{"compound": "A15 SiV3", "space_group": "Pm-3n, No. 223", "experiment": "volume 13.30 Å³/atom (diffraction)", "method": "r²SCAN", "atomic volume [Å³ per atom]": 12.8}
{"compound": "iron aluminum indium silicide Fe3AlInSi3", "space_group": "P-1, No. 2", "system": "+2% biaxial strain in the (001) plane, other dimensions held", "method": "GGA-PBEsol", "remark": "doubtful: two programs disagree under PBEsol", "E_strain [meV atom⁻¹]": 12.14}
{"compound": "intermetallic Ni3Co", "space_group": "P63/mmc, No. 194", "experiment": "Ni3Co (alloy, Fm-3m): ordered moment 1.9 μB (for Co, neutron diffuse scattering)", "method": "MS-B86bl", "remark": "doubtful: the cells may be in different spin or electronic states, so their differences needn't come from the stated change", "average DOS within approximately ±0.2 eV of the Fermi level [states/eV per atom]": 1.004, "spin polarization P close to the Fermi level [%]": -70.85, "largest atomic spin magnetic moment [μ_B]": 1.939}
{"compound": "C4SiTa2W", "space_group": "P3m1, No. 156", "method": "r²SCAN", "average DOS within approximately ±0.2 eV of the Fermi level [states/eV per atom]": 0.456}